* Al12Cr [Im-3, no. 204], (001) surface plane, 3.7 Å thick: DFT (PBEsol) work function Φ 4.12 eV
* NaLi2TeF [P4/mmm]: WC K_0 43 GPa
* Al4NiSc2Si2, thin film exposing the (001) face, ~9 Å thick, indexed on the ordered crystal's axes, outermost Sc replaced by Mg: DFT-LDA (remark: doubtful) electronic DOS in a window of about ±0.2 eV centered on the Fermi energy 0.288 states/eV per atom
* BiMgBaH [P3m1, no. 156], (11-20) surface plane, 9.6 Å thick: HISS computed smallest valence-to-conduction band gap at the same k-point 2.203 eV
* FeSc6Se2 [P-62m, no. 189], (10-10) surface plane, 12.7 Å thick: vdW-DF3-opt2 work function Φ 3.39 eV
* Rb2LiAs [Cmcm], (010) surface, 12.3 Å film: DFT (PBEsol) avg. NN distance r_NN 2.903 Å, height difference between the highest and lowest nuclei in the film 12.08 Å, min. internuclear distance 2.403 Å
* Cu2CeLiP2 [P-3m1, no. 164], (11-20) surface plane, 4.0 Å thick: HSE06 hybrid DFT net magnetization 0.17 μB per atom
* VTiAs [P4/nmm, no. 129], (100) surface plane, 8.9 Å thick: PET-MAD-S 1.6 (machine-learned potential) surface energy 2.22 J/m²
* gamma-PdCl2 [P21/c], sheet, 2 layers: rVV10 electron affinity 5.85 eV
* PtPd3Nb4Ge4 [Pm, no. 6]: DFT (PBEsol) electronic DOS in a window of about ±0.4 eV centered on the Fermi energy 0.606 states/eV per atom, Hill shear modulus 70.31 GPa, polycrystalline Young's modulus (Hill) 189.0 GPa, highest Gamma-point phonon wavenumber of the calculated cell 275.6 1/cm, mixing enthalpy with respect to Pnma NbPtGe and Pnma NbPdGe -3.166 meV/atom, Hill-averaged Poisson ratio 0.344
* YBaB12 [P4/mmm, no. 123], point defect O_{B} (site 1 of 3), 1/24 substitution: MN15-L electronic DOS in a window of about ±0.4 eV centered on the Fermi energy 0.069 states/eV per atom
* PbSrBa2O5 [P-42m, no. 111]: WC (remark: doubtful: it includes the strain energy of another functional's geometry) mixing enthalpy with respect to P-43m Ba3PbO5 and P-43m Sr3PbO5 0.850 meV/atom
* AlNiRuTi [F-43m, no. 216], point defect Al_{Ni}⁰, supercell of 32 atoms: HSE06 hybrid DFT electronic DOS in a window of about ±0.4 eV centered on the Fermi energy 0.514 states/eV per atom
* Pd3Se [Cmcm], (110) surface, 9.1 Å film: HSE06 hybrid DFT (remark: doubtful: it includes the strain energy of another functional's geometry) surface energy 1.07 J/m²
* ErPd2Sn [Fm-3m]: PBEsol+SOC computed band gap 0.00 eV; vs measured: band gap = 0 eV (a metal, no gap)
* BiSn5Sb4 [I4/mmm, no. 139]: PET-OMat-S (machine-learned potential) second-order elastic constant C44 9.44 GPa, Hill-averaged Poisson ratio 0.319, aggregate compressional wave velocity V_P 3.314 km s⁻¹, speed of sound (shear waves, polycrystal) 1.710 km s⁻¹, Debye temperature from elastic constants 183.3 K
* AlGaInAs3 [P3m1, no. 156], (11-20) surface plane, 4.1 Å thick: DFT (PBEsol) surface energy 0.54 J/m²
* AlV2C MAX phase [P63/mmc, no. 194], point defect Pb_{V}, 25% Pb substitution: DFT-LDA (remark: doubtful: the cells may differ in a second way, such as a distortion that only some of them made, so their differences needn't come from the stated change) electronic DOS in a window of about ±0.4 eV centered on the Fermi energy 0.576 states/eV per atom
* Ru2CeGe2 [I4/mmm, no. 139], point defect Ge_{Ru}⁰, supercell of 25 atoms: BEEF-vdW electronic DOS in a window of about ±0.4 eV centered on the Fermi energy 1.408 states/eV per atom, electron spin polarization in an energy window around E_F 29.47 %, net magnetic moment of the simulation cell (spin only) 3.229 μ_B, highest spin moment of any atom 0.719 μ_B
* SiSe [Cmc21, no. 36], atomically thin sheet, 2 monolayers: r²SCAN+D4 electron affinity 4.15 eV
* ScCoGe, (10-10) film, about 11 Å thick (on the ordered crystal's own axes), with Hf for the outermost Sc: DFT (PBEsol) work function Φ 4.03 eV
* ordered CdS0.4Te0.6 [Imm2, no. 44], (100) surface plane, 8.8 Å thick: r2SCAN meta-GGA VBM depth below vacuum 5.82 eV
* CoRu3Ca2B4 [P-4m2, no. 115], point defect N_{B} (next to 4 Ru), 1/16 substitution: r²SCAN+rVV10 energy of substitution 0.34 eV
* ferroelectric LiTaO3 [R3c], Ba substituting for Ta, 1 in 8: DFT (PBEsol) net magnetic moment of the simulation cell (spin only) 3 μ_B, highest spin moment of any atom 0.481 μ_B
* CoTa [Cmcm, no. 63], (110) surface plane, 4.2 Å thick: r²SCAN+SOC electronic DOS in a window of about ±0.2 eV centered on the Fermi energy 0.951 states/eV per atom
* BiIn2Ni6Sb [P-6m2, no. 187], point defect C_{i}⁰, pure-element reservoirs, 30-atom supercell: r2SCAN meta-GGA (remark: doubtful: a reported test of magnetic order or of stability may not show what is said of it) formation enthalpy 0.47 eV
* PbFAt [P4/nmm], sheet, 2 layers: MGGAC VBM depth below vacuum 6.49 eV
* Ti4GeC2P [P-6m2], neutral C interstitial, 32-atom cell, from the pure elements: vdW-DF3-opt2 (remark: doubtful: it includes the strain energy of another functional's geometry) formation enthalpy 1.98 eV
* ordered SnS0.25Se1.75 [Cm, no. 8], atomically thin sheet, 1-layer-thick film: r²SCAN+D3(BJ) hole eff. mass (directional harmonic avg.) 0.362 m_e
* Hf5Bi4 [I4/m], neutral Bi interstitial, 27-atom cell, Bi-rich: HSE06 hybrid DFT (remark: doubtful: it includes the strain energy of another functional's geometry) formation enthalpy 2.30 eV
* AlCoMn2 [F-43m, no. 216], point defect Ag_{Mn} (next to 4 Al and 4 Mn), 6.25% Ag substitution: PBEsol+DMFT largest persistent d-electron local moment in the paramagnet 3.317 μ_B, largest unscreened (instantaneous) d-shell local moment 3.530 μ_B
* TaW4Ir5 [P4/mmm], (110) surface, 7.8 Å film: r²SCAN+rVV10 electronic DOS in a window of about ±0.2 eV centered on the Fermi energy 0.870 states/eV per atom